DFT results

crystal & symmetry & case & observed & functional & remark & result \\
\hline
PtAgCuAl & Pmmm & - & - & PET-MAD-S 1.6 (machine-learned potential) & - & isotropic shear modulus μ (Hill approximation) 54.58 GPa; Young's modulus (Voigt–Reuss–Hill average) 145.4 GPa; Poisson's ratio (Hill) 0.332; longitudinal sound speed in the polycrystalline material 4.376 km/s; transverse acoustic velocity v_T in polycrystalline form 2.196 km/s; Debye temperature derived from elastic moduli 301.2 K \\
rhombohedral ordered Al₀.₅In₀.₅N & R3̄m & - & - & PBE & - & isotropic shear modulus μ (Hill approximation) 122.8 GPa; Young's modulus (Voigt–Reuss–Hill average) 305.5 GPa; C11 380.7 GPa; C12 127.9 GPa; C13 81.37 GPa \\
cubic GaP & Pa3̄ & - & GaP (F-43m): shear modulus 55.3 GPa (isotropic average of measured elastic constants), Young's modulus 140 GPa & PBE & - & isotropic shear modulus μ (Hill approximation) 54.46 GPa; Young's modulus (Voigt–Reuss–Hill average) 130.4 GPa; C11 143.6 GPa; C12 35.79 GPa; C44 54.84 GPa \\
cubic perovskite BaLiH₃ & - & - & - & PBE+D4 & - & isotropic shear modulus μ (Hill approximation) 41.93 GPa; Young's modulus (Voigt–Reuss–Hill average) 92.38 GPa; C11 90.21 GPa; C12 12.85 GPa; C44 44.25 GPa \\
trigonal AlGa₂N₃ & P3m1 & - & - & PET-OMat-S (machine-learned potential) & - & isotropic shear modulus μ (Hill approximation) 112.4 GPa; Young's modulus (Voigt–Reuss–Hill average) 277.9 GPa; C11 354.7 GPa; C12 101.2 GPa; C13 70.09 GPa; C33 384.8 GPa \\
Sn2PbSi5 & Cm & - & - & MACE-MPA-0 (machine-learned potential) & - & isotropic shear modulus μ (Hill approximation) 19.32 GPa; Young's modulus (Voigt–Reuss–Hill average) 51.91 GPa \\
trigonal TaTiZrN₃ & P3m1 & - & - & PET-OMat-S (machine-learned potential) & - & isotropic shear modulus μ (Hill approximation) 124.0 GPa; Young's modulus (Voigt–Reuss–Hill average) 323.6 GPa; C11 423.4 GPa; C12 176.2 GPa; C13 223.1 GPa; C33 395.1 GPa \\
trigonal GaSc₅N₆ & P3m1 & fixed In₅GaN₆ cell & - & PBEsol & - & isotropic shear modulus μ (Hill approximation) 54.27 GPa; Young's modulus (Voigt–Reuss–Hill average) 139.4 GPa; C11 194.2 GPa; C12 79.33 GPa; C13 70.14 GPa \\
monoclinic VTi₂CN₂ & C2 & C2 configuration & - & GFN1-xTB (tight binding) & - & isotropic shear modulus μ (Hill approximation) 121.0 GPa; Young's modulus (Voigt–Reuss–Hill average) 311.1 GPa; maximum phonon frequency at Γ (simulation cell) 632.7 cm⁻¹; energy relative to the Immm ordering 14.54 meV per atom; Poisson's ratio (Hill) 0.286; longitudinal sound speed in the polycrystalline material 8.247 km/s \\
cubic ordered CuBr₀.₇₅Cl₀.₂₅ & Pm3̄m & - & - & GFN1-xTB (tight binding) & - & isotropic shear modulus μ (Hill approximation) 23.01 GPa; Young's modulus (Voigt–Reuss–Hill average) 62.27 GPa; C11 112.8 GPa; C12 49.62 GPa; C44 18.57 GPa \\
LuGa2AlS6 & R3 & - & - & PET-MAD-S 1.6 (machine-learned potential) & - & isotropic shear modulus μ (Hill approximation) 31.07 GPa; Young's modulus (Voigt–Reuss–Hill average) 83.32 GPa; C11 139.7 GPa; C12 74.37 GPa; C13 55.69 GPa; C33 136.8 GPa \\
monoclinic Ni₈PtFe₃ & C2/m & - & - & MACE-MPA-0 (machine-learned potential) & - & isotropic shear modulus μ (Hill approximation) 101.2 GPa; Young's modulus (Voigt–Reuss–Hill average) 262.7 GPa \\
GaBP2 & P-4m2 & - & - & PBEsol & - & isotropic shear modulus μ (Hill approximation) 83.95 GPa; Young's modulus (Voigt–Reuss–Hill average) 203.2 GPa; C11 233.7 GPa; C12 34.89 GPa; C13 72.37 GPa \\
orthorhombic RuCoHfSi₂ & Cmme & - & - & PET-OMat-S (machine-learned potential) & - & isotropic shear modulus μ (Hill approximation) 81.80 GPa; Young's modulus (Voigt–Reuss–Hill average) 214.1 GPa; Poisson's ratio (Hill) 0.308; longitudinal sound speed in the polycrystalline material 5.716 km/s; transverse acoustic velocity v_T in polycrystalline form 3.008 km/s; Debye temperature derived from elastic moduli 410.7 K \\
LaYTa2O8 & P2 & - & - & SevenNet-l3i5+D3(BJ) (machine-learned potential) & - & isotropic shear modulus μ (Hill approximation) 63.35 GPa; Young's modulus (Voigt–Reuss–Hill average) 165.1 GPa; Poisson's ratio (Hill) 0.303; longitudinal sound speed in the polycrystalline material 5.435 km/s; transverse acoustic velocity v_T in polycrystalline form 2.891 km/s; Debye temperature derived from elastic moduli 407.9 K \\
CePbCuO4 & I4mm & - & - & SevenNet-0 (machine-learned potential) & - & isotropic shear modulus μ (Hill approximation) 23.13 GPa; Young's modulus (Voigt–Reuss–Hill average) 57.91 GPa; C11 156.6 GPa; C12 89.52 GPa; C13 7.94 GPa; C33 18.36 GPa \\
monoclinic ZnMnSe₂ & C2/m & - & - & PET-OMat-S (machine-learned potential) & - & isotropic shear modulus μ (Hill approximation) 13.08 GPa; Young's modulus (Voigt–Reuss–Hill average) 36.78 GPa; Poisson's ratio (Hill) 0.406; longitudinal sound speed in the polycrystalline material 3.763 km/s; transverse acoustic velocity v_T in polycrystalline form 1.500 km/s; Debye temperature derived from elastic moduli 186.8 K \\
YCd4SbO4 & P4/mmm & on the lattice of YCd4AsO4 & - & SevenNet-l3i5 (machine-learned potential) & - & isotropic shear modulus μ (Hill approximation) 19.82 GPa; Young's modulus (Voigt–Reuss–Hill average) 55.77 GPa; C11 159.7 GPa; C12 89.98 GPa; C13 73.87 GPa; C33 122.1 GPa \\
Zn3Bi2S2Cl8 & C2/m & - & - & PET-OMAD-S+D3(BJ) (machine-learned potential) & - & isotropic shear modulus μ (Hill approximation) 16.15 GPa; Young's modulus (Voigt–Reuss–Hill average) 42.61 GPa; Poisson's ratio (Hill) 0.319 \\
Hf2Ti3CN4 & C2/m & - & - & PET-OMat-S (machine-learned potential) & - & isotropic shear modulus μ (Hill approximation) 150.3 GPa; Young's modulus (Voigt–Reuss–Hill average) 375.7 GPa; Poisson's ratio (Hill) 0.250; longitudinal sound speed in the polycrystalline material 7.146 km/s; transverse acoustic velocity v_T in polycrystalline form 4.127 km/s; Debye temperature derived from elastic moduli 619.0 K \\
1T-SnSSe & - & - & - & MACE-MPA-0+D3(BJ) (machine-learned potential) & - & isotropic shear modulus μ (Hill approximation) 19.48 GPa; Young's modulus (Voigt–Reuss–Hill average) 48.66 GPa; C11 109.7 GPa; C12 37.78 GPa; C13 8.34 GPa; C33 30.37 GPa \\
cubic ordered InSb₀.₇₅As₀.₂₅ & P4̄3m & - & - & r2SCAN & - & isotropic shear modulus μ (Hill approximation) 22.68 GPa; Young's modulus (Voigt–Reuss–Hill average) 58.46 GPa; C11 66.69 GPa; C12 35.88 GPa; C44 29.39 GPa; Poisson's ratio (Hill) 0.289 \\
TaNbRu2 & P4/mmm & - & - & MACE-MPA-0 (machine-learned potential) & - & isotropic shear modulus μ (Hill approximation) 65.39 GPa; Young's modulus (Voigt–Reuss–Hill average) 177.1 GPa; C11 324.2 GPa; C12 121.6 GPa; C13 142.9 GPa; C33 360.6 GPa \\
trigonal Zn₆Se₅Te & P3m1 & - & - & PET-OMat-S (machine-learned potential) & - & isotropic shear modulus μ (Hill approximation) 24.92 GPa; Young's modulus (Voigt–Reuss–Hill average) 64.54 GPa; C11 87.72 GPa; C12 38.99 GPa; C13 29.11 GPa; C33 103.0 GPa \\
AlSb & Pa-3 & - & AlSb (F-43m): shear modulus 32.5 GPa (isotropic average), Young's modulus 83 GPa (polycrystal, 298 K), Poisson's ratio 0.268 (isotropic average of measured elastic constants) & PBEsol & - & isotropic shear modulus μ (Hill approximation) 30.17 GPa; Young's modulus (Voigt–Reuss–Hill average) 76.27 GPa; C11 91.00 GPa; C12 35.24 GPa; C44 31.81 GPa; Poisson's ratio (Hill) 0.264 \\
MgSiN2 & R3m & - & MgSiN2 (Pna21): shear modulus 113 GPa (powder), Young's modulus 281 GPa (ceramic) & LDA & - & isotropic shear modulus μ (Hill approximation) 86.44 GPa; Young's modulus (Voigt–Reuss–Hill average) 221.4 GPa; C11 329.1 GPa; C12 111.4 GPa; C13 65.85 GPa \\
Al3NP2 & I-4m2 & - & - & PBE & - & isotropic shear modulus μ (Hill approximation) 56.34 GPa; Young's modulus (Voigt–Reuss–Hill average) 143.1 GPa; C11 196.6 GPa; C12 50.21 GPa; C13 79.38 GPa \\
trigonal Au₂PtMn₃Sb₃ & P3m1 & - & - & PET-OMat-S (machine-learned potential) & - & isotropic shear modulus μ (Hill approximation) 18.08 GPa; Young's modulus (Voigt–Reuss–Hill average) 50.74 GPa; C11 118.1 GPa; C12 74.70 GPa; C13 69.62 GPa; C33 124.4 GPa \\
tetragonal ordered CdSe₀.₅Te₀.₅ & P4̄m2 & - & - & PET-MAD-S 1.6+D3(BJ) (machine-learned potential) & - & isotropic shear modulus μ (Hill approximation) 13.48 GPa; Young's modulus (Voigt–Reuss–Hill average) 36.69 GPa; structural energy difference relative to the P3m1 form -8.21 meV per atom; Poisson's ratio (Hill) 0.360; longitudinal sound speed in the polycrystalline material 3.293 km/s; transverse acoustic velocity v_T in polycrystalline form 1.538 km/s \\
CdSe & F-43m & on the lattice of CdS & CdSe (F-43m): Young's modulus 53 GPa (film, on GaSb (211)B substrate, nanoindentation); unstrained CdSe (P63mc): shear modulus 15.3 GPa, Poisson's ratio 0.37 & PET-OMAD-S (machine-learned potential) & - & isotropic shear modulus μ (Hill approximation) 6.51 GPa; Young's modulus (Voigt–Reuss–Hill average) 19.07 GPa; C11 94.94 GPa; C12 89.84 GPa; C44 11.94 GPa; Poisson's ratio (Hill) 0.465 \\
YSc2N3 & P-3m1 & - & - & LDA & doubtful & isotropic shear modulus μ (Hill approximation) 150.9 GPa; Young's modulus (Voigt–Reuss–Hill average) 364.3 GPa; C11 402.9 GPa; C12 107.1 GPa; C13 107.2 GPa; C33 417.7 GPa \\
trigonal ordered AlP₀.₅As₀.₅ & P3m1 & - & - & GFN1-xTB (tight binding) & - & isotropic shear modulus μ (Hill approximation) 32.96 GPa; Young's modulus (Voigt–Reuss–Hill average) 85.21 GPa; C11 116.7 GPa; C12 51.74 GPa; C13 35.47 GPa; C33 137.2 GPa \\